(11-20) rhombohedral VTa2NbC4 surface (R-3m), 7.7 Å film
functional: GGA-PBEsol
surface energy: 3.56 J/m²

trigonal Hf3Zr2S9Se (P3m1), point defect V_S× (site 8 of 9), 45-atom cell
functional: r²SCAN+D3(BJ)
computed ε(lowest unoccupied) − ε(highest occupied): 0.000 eV

(100) orthorhombic La2Ni2Zn surface (Immm), 6.5 Å film
functional: HSE12s+SOC
remark: doubtful: it includes the strain energy of another functional's geometry
surface energy: 0.99 J/m²

Rh3CuAl2 (P4/mmm), Ga substituting for Al, 1 in 8
functional: GGA-PBEsol
substitution energy: 0.70 eV

tetragonal Cs2AlH4F (P4/mmm)
functional: HSE06+BSE
lowest direct exciton binding energy: 1.040 eV

(100) monoclinic KO3I surface (P21/m), 8.3 Å film
functional: HSE
VBM depth below vacuum: 7.16 eV

Sc4PAsSb2 (P2/m), neutral As interstitial, 32-atom cell
functional: BEEF-vdW
electronic density of states near the Fermi level (within about 0.4 eV): 0.331 states/eV per atom

(001) monoclinic BiGaO3 surface (P21/c), 3.8 Å film
functional: vdW-DF-C09
EA: 2.48 eV

AuInSb (P3m1)
functional: HSEsol
electronic density of states near the Fermi level (within about 0.4 eV): 0.447 states/eV per atom

monoclinic K2CaSnO4 (P2/m), point defect V_K× (site 1 of 2), 32-atom cell, from the pure elements
functional: r²SCAN
ΔEf: 3.26 eV

Zr4TiZn (Cmmm)
functional: r²SCAN
mean atomic volume: 20.6 Å3/atom

(100) tetragonal Au8Sn surface (I4/mmm), 8.8 Å film
functional: HSE
WF: 4.91 eV

(101) tetragonal Pd5Ni surface (P4/mmm), 7.9 Å film
functional: GGA-PBEsol
total magnetic moment per atom: 0.41 Bohr magnetons per atom

monoclinic Y2Fe2CSi2 (C2/m)
functional: GGA-PBEsol
computed band gap: 0.00 eV
measured: band gap = 0 eV (a metal, no gap)

(100) monoclinic NbV6Mo2 surface (C2/m), 9.1 Å film
functional: r²SCAN
surface energy: 2.92 J/m²

trigonal Cs3Bi2Cl9 (P321)
functional: GGA-PBEsol
E_f: -1.55 eV/atom

L12 VRh3
functional: r²SCAN+SOC
electronic density of states near the Fermi level (within about 0.4 eV): 0.676 states/eV per atom

(100) tetragonal CaCuSn surface (P4/nmm), 6.7 Å film
functional: HSE
remark: doubtful: it includes the strain energy of another functional's geometry
surface energy: 0.87 J/m²

tetragonal Sc2Ti2Sn2O (I4/mmm), point defect N_i×, 35-atom cell, from the pure elements
functional: BEEF-vdW
remark: doubtful: it includes the strain energy of another functional's geometry
ΔEf: -0.93 eV

monoclinic In3Ga2N5 (Cm), point defect S_N (site 2 of 5), 1 in 15
functional: PET-OMat-S (machine-learned potential)
substitution energy: 0.02 eV

(001) orthorhombic Rh2B surface (Pnnm), 9.4 Å film
functional: r²SCAN
mean nearest-neighbor separation: 2.056 Å
vertical distance between the film's topmost and bottommost nuclei: 7.871 Å
minimum distance between any two atoms: 2.034 Å

Cu2NiO3 (Pmmn)
functional: LDA
remark: not the ground state
electronic density of states near the Fermi level (within about 0.4 eV): 0.582 states/eV per atom
spin polarisation of the electronic states near the Fermi level: 1.02 %
largest single-site spin moment (m_max): 1.228 μB

Ti2TaNi2Al5 (P4/mbm), (100) surface, 8.6 Å film
functional: HSE
computed band gap: 0.00 eV

(11-20) trigonal Ir2RhCo3 surface (P3m1), 7.9 Å film
functional: vdW-DF-C09
electronic density of states near the Fermi level (within about 0.2 eV): 1.324 states/eV per atom
spin polarisation of the electronic states near the Fermi level: -23.34 %
largest single-site spin moment (m_max): 1.852 μB

Fe6Co (R-3)
functional: EAM (force field)
incompressibility: 176 GPa

Ba2Zn6Sn3 (P31m), Cs substituting for Ba, 1 in 6
functional: r²SCAN
substitution energy: 1.90 eV

Rh5Cu (C2/m), (100) surface, 11.9 Å film
functional: r²SCAN
electronic density of states near the Fermi level (within about 0.2 eV): 1.584 states/eV per atom

cubic Ni4AgS8 (F-43m)
functional: MS-B86bl
electronic density of states near the Fermi level (within about 0.4 eV): 0.496 states/eV per atom

1T-ZrTe2 (P-3m1), point defect Pb_Zr, 11.1% Pb
functional: LDA
electronic density of states near the Fermi level (within about 0.4 eV): 0.386 states/eV per atom

trigonal YbAl2Si2 (P-3m1)
functional: GGA-PBEsol
remark: doubtful
electronic density of states near the Fermi level (within about 0.2 eV): 1.424 states/eV per atom

trigonal Zr2NiAu3Al2 (P3m1), point defect C_i×, 32-atom cell
functional: r²SCAN-L
electronic density of states near the Fermi level (within about 0.4 eV): 0.422 states/eV per atom

monoclinic WMo3ReS10 (Cm)
functional: rVV10
computed band gap: 0.00 eV